## Ga2In2N5Sc [Cm]
DFT-PBEsol results
cell volume per atom: 13.5 A^3/atom

## rock-salt calcium polonide
DFT-HSE06 results
cell volume per atom: 34.9 A^3/atom

## AlRe2 [I4/mmm]
MACE-MPA-0 (machine-learned potential) results
cell volume per atom: 14.3 A^3/atom

## TiHf2TaSe8 [P2/m]
r2SCAN+D3(BJ) results
cell volume per atom: 23.6 A^3/atom

## SSe3Sn2 [P2/m]
PET-OMAD-S+D3(BJ) (machine-learned potential) results
remark: doubtful: it relaxed to a cell whose proportions differ from the given one's by over 8%
cell volume per atom: 22.8 A^3/atom

## Al7Ca3Cu2 [C2/m]
MACE-MPA-0 (machine-learned potential) results
cell volume per atom: 19.3 A^3/atom

## AuHf [Pmma]
DFT-r2SCAN results
cell volume per atom: 19.1 A^3/atom

## Au4Pd3 [Immm]
EAM (force field) results
cell volume per atom: 16.0 A^3/atom

## NiPW [P-62m]
DFT-PBEsol results
cell volume per atom: 12.1 A^3/atom

## CaGe4MgO10 [Pmc2_1]
SevenNet-0 (machine-learned potential) results
cell volume per atom: 10.9 A^3/atom

## Zr3Ir2RhGa3 [P-62m]
DFT-r2SCAN results
cell volume per atom: 17.1 A^3/atom

## AsLaP [P2_1/c]
DFT-r2SCAN results
cell volume per atom: 24.2 A^3/atom

## AgAuTa3 [I4mm]
DFT-r2SCAN results
cell volume per atom: 17.5 A^3/atom

## WNi8 [I4/mmm]
PET-OMat-S (machine-learned potential) results
cell volume per atom: 11.2 A^3/atom

## B4La2Mn2Rh3 [Fmmm]
DFT-r2SCAN results
cell volume per atom: 14.0 A^3/atom

## Pd6STe5 [R32]
DFT-r2SCAN results
cell volume per atom: 20.9 A^3/atom

## Fe8Ge3SiZr2 [Amm2]
DFT-PBEsol results
cell volume per atom: 12.8 A^3/atom

## AgCuLiTaTe4 [P222]
DFT-PBEsol results
remark: doubtful
cell volume per atom: 29.8 A^3/atom

## Al3LaPt4 [C2/m]
DFT-r2SCAN results
cell volume per atom: 17.7 A^3/atom

## Hf5N8O4Zr3 [Imm2]
DFT-r2SCAN results
cell volume per atom: 17.5 A^3/atom

## As3Ba2In2PSr [Cm]
MACE-MPA-0+D3(BJ) (machine-learned potential) results
cell volume per atom: 29.1 A^3/atom

## scandium oxide chloride [Pmmn]
DFT (LDA) results
cell volume per atom: 17.3 A^3/atom

## Nb5PtRu6 [Immm]
DFT-PBEsol results
cell volume per atom: 15.3 A^3/atom

## α-cristobalite SiO2 [P41212]
PET-OMat-S (machine-learned potential) results
cell volume per atom: 15.3 A^3/atom
expt.: volume 14.11 Å³/atom (10 K, diffraction)

## V5Al [Cmmm]
DFT-r2SCAN results
cell volume per atom: 13.6 A^3/atom

## Ba4BiLi4Sb3 [I4mm]
SevenNet-0 (machine-learned potential) results
cell volume per atom: 31.4 A^3/atom

## BaSiGe [P2/c]
PET-OMat-S (machine-learned potential) results
cell volume per atom: 27.3 A^3/atom

## As3Sc2Ti [I4/mmm]
DFT-PBEsol results
cell volume per atom: 18.7 A^3/atom

## Hf4MoSi4Ti [P4/m]
DFT-PBEsol results
cell volume per atom: 16.5 A^3/atom

## GeTaV [P-62m]
MACE-MPA-0 (machine-learned potential) results
cell volume per atom: 15.2 A^3/atom

## Ag8As6Ba4BiSn [I-42m]
PET-MAD-S 1.6 (machine-learned potential) results
cell volume per atom: 24.6 A^3/atom

## Al3CoPt [P2_1/m]
DFT-PBEsol results
cell volume per atom: 14.6 A^3/atom